BEEF-vdW gives filled skutterudite PrFe₄P₁₂ a volume of 14.1 Å3/atom. In experiments on it, the volume is 14.03 Å³/atom (diffraction).
r2SCAN0 gives BaCuSeF [P4/nmm] a volume of 20.4 Å3/atom.
BEEF-vdW predicts that thulium orthophosphate [I4₁/amd] has a volume of 11.9 Å3/atom. As measured, it has a volume of 11.62 Å³/atom (diffraction).
r2SCAN+D3 gives Nd₁₀OSe₁₄ [I4₁/acd] a volume of 25.3 Å3/atom. When it is measured, the volume is 25.10 Å³/atom (293 K, diffraction).
optB88-vdW gives Cs2PdSe8 [I41/acd] a volume of 33.4 Å3/atom.
r2SCAN meta-GGA predicts that BaCuTeF [P4/nmm] has a volume of 23.0 Å3/atom.
revTPSS gives Heusler Ru₂MnGa a volume of 13.0 Å3/atom.
DFT (PBEsol) predicts that scheelite-type PbWO4 [I41/a] has a volume of 14.8 Å3/atom. When it is measured, the volume is 15.28 Å³/atom (diffraction).
PBE+D3 gives tetradymite-type Sb₂Te₂Se a volume of 29.8 Å3/atom. When Sb2Te2Se (R-3m) is measured, the volume is 30.32 Å³/atom (302 K, diffraction).
r2SCAN meta-GGA predicts that stibnite antimony(III) sulfide has a volume of 26.0 Å3/atom. In experiments on it, the volume is 24.25 Å³/atom (173 K, diffraction).
MACE-MPA-0 (a learned potential that was trained on PBE), at its own relaxed structure and not DFT's predicts that hexagonal Mn₅Si₃ [P6₃/mcm] has a volume of 11.8 Å3/atom. As measured, it has a volume of 12.44 Å³/atom (diffraction).
optB86b-vdW gives hexagonal hafnium diboride a volume of 9.9 Å3/atom. Experiment gives it a volume of 9.90 Å³/atom (diffraction).